Calculated properties

* RhCo2Al4 (space group R-3m): PBEsol+DMFT largest local d moment surviving at long times in the paramagnet 0.186 μ_B, maximum short-time (τ = 0) d-shell moment 1.327 μ_B, mass enhancement m*/m 1.307
* TiVAs (space group P4/nmm): hybrid DFT (HSE06) density of states within about 0.2 eV of the Fermi energy 0.290 states/eV per atom
* SrAl2Y (space group Fm-3m): hybrid DFT (HSE06) lowest zone-center optical phonon frequency (negative if imaginary) 139.1 cm-1
* boron monoselenide (BSe) (space group P63/mmc): RPA@r2SCAN total-energy difference E − E_R-3m 1283 meV per atom
* PbSi4C (space group Imm2), -3.6% strain along the [010] axis, no transverse cell relaxation: optB88-vdW calculated band gap 0.0 eV
* TlAuI2 (space group C2/m), +1% uniaxial strain along [001]: DFT (PBEsol) E_strain 0.130 meV per atom, uniaxial stress (+ tensile, − compressive) 0.110 GPa
* bismuth oxytelluride (Bi2O2Te) (space group Fmmm): PET-OMAD-S (machine-learned potential) elastic constant C44 27.21 GPa, highest phonon frequency at q = 0 for the cell used in the calculation 421.0 cm-1, ν (Hill average) 0.302, longitudinal sound velocity v_l (polycrystalline) 3.609 km s⁻¹, polycrystalline transverse sound velocity 1.922 km s⁻¹, θ_D from elastic constants 236.2 K
* WIr2 (space group Cmcm): DFT (PBEsol) E_f -0.3 eV atom⁻¹
* gallium telluride (GaTe) (space group R-3m), uniaxial [11-20] strain of +0.75%: r2SCAN+D3(BJ) calculated band gap 0.4 eV [experiment: unstrained GaTe (layered, C2/m): band gap = 1.8 eV (0 K)]
* GaAlN2 (space group Pmmn): PET-OMAD-S (machine-learned potential) average κ_L at 300 K 15.90 W/(m·K), mean κ_lat of the monoisotopic crystal at T = 300 K 15.97 W/(m·K)
* Mg2SeTe (space group R-3m), at 4 GPa: SCAN calculated band gap 1.0 eV
* Cd3Zn4Se7 (space group R3m): TM calculated smallest valence-to-conduction band gap at the same k-point 0.901 eV
* ZnCd3As8 (space group P-3m1): MACE-MPA-0 (machine-learned potential) formation energy referenced to the P-3m1 phases of CdAs2 and ZnAs2 11.15 meV per atom
* ZnIn4P4Se (space group R3m): DFT (PBEsol) E_f -0.3 eV atom⁻¹
* InGa5B2As8 (space group R3m): DFT (r2SCAN) E_f -0.2 eV atom⁻¹
* delafossite PdCoO2 (space group R-3m), (10-10) biaxial strain, ε = -0.8%: DFT (r2SCAN) ε_⊥ (normal to the (10-10) plane) 0.674 %
* Ni3Sn4 (space group C2/m): PET-OMat-S (machine-learned potential) (remark: without LO-TO splitting) ω_max(Γ) 237 cm-1
* MgVI4 (space group R-3m), +3.6% uniaxial strain along [11-20]: HSE06+D3(BJ) lowest zone-center optical phonon frequency (negative if imaginary) 20.45 cm-1
* Ti6HfTa2In3 (space group Cmmm): hybrid DFT (HSE06) (remark: without LO-TO splitting) ω_max(Γ) 253 cm-1
* GeSi4C5 (space group R3m): DFT (r2SCAN) volume per atom 11 Å^3/atom
* lithium nitride (Li3N) (space group Pm-3m), uniaxial [001] strain of +1.5%: MS-PBEl volume per atom 15 Å^3/atom [experiment: unstrained Li3N (P6/mmm): volume = 11.36 Å³/atom (diffraction)]
* RbAuC2 (space group P42/mmc): optB88-vdW E_f 0.1 eV atom⁻¹
* Ti2Mo2Se5Te3 (space group P3m1), +3% biaxial strain in the (0001) plane, other dimensions held: vdW-DF-cx density of states within about 0.4 eV of the Fermi energy 0.387 states/eV per atom, E_strain 17.66 meV per atom, average of the two in-plane principal stresses (tension taken as positive) 4.145 GPa
* HfFe5 (space group F-43m), P = 5 GPa: r2SCAN+SOC net magnetic moment μ 1.9 μ_B/atom